We ran HSE06@PBE on the (100) surface of In$_{4}$AlP$_{5}$ (space group I$\bar{4}$, no. 82) (thickness t = 18.5 Å) and found that its IP is 4.74 eV. When the (110) surface of L10 PdAu (thickness t = 6.0 Å) is calculated with r²SCAN (remark: doubtful), the DOS within ~0.2 eV of E$_{F}$ is 0.978 states/eV per atom. When a neutral Pb vacancy in rock-salt PbSe (32-atom cell, Pb-rich growth conditions) is calculated with PBE (remark: doubtful), the ΔE$_{f}$ is 2.45 eV. When InGa2PAs2 (space group P3m1) is calculated with PBE, the cell length a is 4.109 angstrom and the c-axis lattice parameter is 10.12 angstrom. We ran PBE on neutral H at an interstitial site in LaB$_{6}$ (space group Pm$\bar{3}$m, no. 221) (28-atom cell, La-rich growth conditions) and found that its ΔE$_{f}$ is 1.40 eV. When the (10$\bar{1}$0) surface of RuIr$_{2}$NiAl$_{4}$ (space group R$\bar{3}$m, no. 166) (thickness t = 4.8 Å) is calculated with PBEsol, the surface energy per unit area is 2.56 J/m². We ran PBE on the (100) surface of Ga2AlNP2 (space group Imm2) (5.4 Å film) and found that its calculated E$_{gap}$ is 0.20 eV. Experiment gives InTe (P63/mmc) a band gap of 2.1 eV (film, 1 layer, scanning tunnelling spectroscopy). When a two-dimensional (2D) nanosheet of InTe (space group P$\bar{6}$m2, no. 187) (2 monolayers) is calculated with r²SCAN+D3(BJ), the calculated lowest direct band-gap energy E$_{dir}$ is 1.449 eV. We ran MACE-MPA-0 (machine-learned potential) on LiZrNbCu (space group Pmm2) and found that its compression modulus is 87 GPa. When HfTiSi$_{4}$ (space group C2/m, no. 12) is calculated with r²SCAN, the DOS within ~0.4 eV of E$_{F}$ is 0.242 states/eV per atom. When Li7AgAuN3 (space group R3m) is calculated with PBE (remark: doubtful), the average high-frequency dielectric constant is 8.283. When the (0001) surface of Zr$_{3}$N$_{2}$ (space group R$\bar{3}$c, no. 167) (thickness t = 10.4 Å) is calculated with PBEsol, the surface energy per unit area is 2.66 J/m².